First-principles data

sphalerite-type CdSe, +2.4% biaxial strain in the (110) plane
functional: GGA-PBEsol
calculated E_gap: 0.3 eV
lab value: unstrained CdSe (sphalerite, F-43m): band gap 1.7 eV (300 K, direct)

CO2-III
functional: r2SCAN+D3(BJ)
m_h* (harmonic average over directions): 2.817 m_0

NbZrW2C4 [P2/m, #10]
functional: PET-OMAD-S (machine-learned potential)
shear modulus (VRH average): 152.2 GPa
VRH-averaged elastic modulus E: 389.2 GPa
ν_VRH: 0.279
longitudinal sound speed in the polycrystalline material: 6.601 km/s
transverse elastic wave velocity in the polycrystal: 3.657 km/s
Debye temperature from elastic constants: 546.3 K

Mo4AuGeC2 [P-6m2, #187], -1.6% uniaxial strain along [11-20]
functional: LDA
calculated E_gap: 0.0 eV

Si-V
functional: r²SCAN
ρ: 3.116 g/cm³
mean nearest-neighbor separation: 2.450 angstrom
cell parameter a: 2.656 angstrom
c lattice constant: 2.450 angstrom
mean distance d_avg of the 8 nearest atoms from the Si site: 2.605 angstrom
lab value: Si (Fd-3m): density 2.33 g/cm³ (bulk)

Mg4CuS5 [Immm, #71]
functional: MACE-MPA-0 (machine-learned potential)
ΔE_f: -1.1 eV per atom

Ni2AgCuAl6 [P3m1]
functional: MACE-MPA-0 (machine-learned potential)
ΔE_f: -0.3 eV per atom

Mo3Co2NiSi3 [P3m1]
functional: HSE
cell volume per atom: 14 Å^3/atom

Hf2Ir2Co2ZnIn [P-4m2, #115]
functional: WC
density of states N(E) averaged over approximately E_F ± 0.2 eV: 0.363 states/eV per atom
spin polarization around the Fermi energy: 72.11 %
maximum spin magnetic moment on a single atom: 0.675 Bohr magnetons

Pt3Ni3GeSi2 [I-4m2, #119], at 6 GPa
functional: AM05
cell volume per atom: 14 Å^3/atom

K2NiPbO4 [P2/m, #10], spins alternating (001) planes
functional: HSE
remark: doubtful: it includes the strain energy of another functional's geometry
energy with respect to the ferromagnetically initialized state: -0.11 meV per Ni atom

CuOF [C2/m, #12]
functional: r²SCAN
maximum spin magnetic moment on a single atom: 0.419 Bohr magnetons

YCu [Cmcm]
functional: r²SCAN
ΔE_f: -0.3 eV per atom
lab value: YCu (Pm-3m): formation enthalpy -39 kJ/mol, or -0.2 eV/atom

CaAl2Te4 [I422, #97]
functional: HSE
cell volume per atom: 32 Å^3/atom

In4GaAlAs6 [Cm]
functional: PET-MAD-S 1.6 (machine-learned potential)
ΔE_f: -0.4 eV per atom

Ne [Im-3m], +1% biaxial strain in the (001) plane
functional: TASK
remark: doubtful
m_h* (harmonic average over directions): 6.471 m_0